Calculated properties

r²SCAN run on TiAlLaSrO6 (space group Pmmm) finished: B_0 = 197 GPa
PBEsol ΔSCF, scaled to measurement run on MgLaCaPN4 (space group I-4) finished: estimated lowest 4f→5d absorption energy of Ce³⁺ = 2.48 eV
r2SCAN+rVV10 run on scandium telluride ScTe2 (space group Immm) finished: magnetic moment = 0.00 Bohr magnetons per atom
r²SCAN run on Sc2As (space group I4/mmm) finished: volumetric mass density = 4.57 g/cm^3, energy relative to competing phases = 33 meV per atom, cohesion energy = 4.72 eV per atom, Fermi-level density of states = 0.85 per eV per atom
r²SCAN run on Ba16Pt8O23Se (space group Amm2), (021) surface (remark: may be polar) finished: surface energy γ = 0.76 J m⁻²
HSE run on HfNiGe (space group F-43m) finished: calculated energy gap = 0.73 eV
r2SCAN+rVV10 run on C3AsN3F8(021) slab (space group C2/c) finished: surface energy γ = 0.15 J m⁻²
r²SCAN run on La2MgGeO6 (space group Fm-3m) finished: shear modulus G = 117 GPa, E = 290 GPa
r²SCAN run on AlSmCaSiO6(01-18) slab (space group R3) finished: surface energy γ = 1.54 J m⁻²
r²SCAN run on dysprosium protactinium oxide DyPaO4 (space group I41/amd) finished: volumetric mass density = 9.87 g/cm^3, energy relative to competing phases = -168 meV per atom
r2SCAN+U run on Mg3V2O8 (space group I-4) finished: magnetic moment = 0.00 Bohr magnetons per atom
r²SCAN run on nickel silicide Ni9Si (space group Cmmm) finished: formation energy = -0.15 eV per atom
r²SCAN run on barium scandium tin oxide Ba2Sc3Sn2O2 (space group I4/mmm), (107) slab finished: surface energy γ = 0.76 J m⁻²
r2SCAN+rVV10 run on CdF2 (cadmium fluoride) (space group P42/mnm) (remark: or more) finished: smallest splitting between the lowest and next conduction bands near the conduction band minimum = 5.00 eV, energy of the next band above the CBM at the same k-point, relative to the CBM = 5.00 eV
r2SCAN+rVV10 run on lead magnesium oxide Pb4MgO5 (space group I-4) finished: volumetric mass density = 8.51 g/cm^3, energy relative to competing phases = 253 meV per atom, cohesion energy = 4.19 eV per atom
r²SCAN run on GaCsS2-mC64 finished: volume per atom = 28.6 Å³ per atom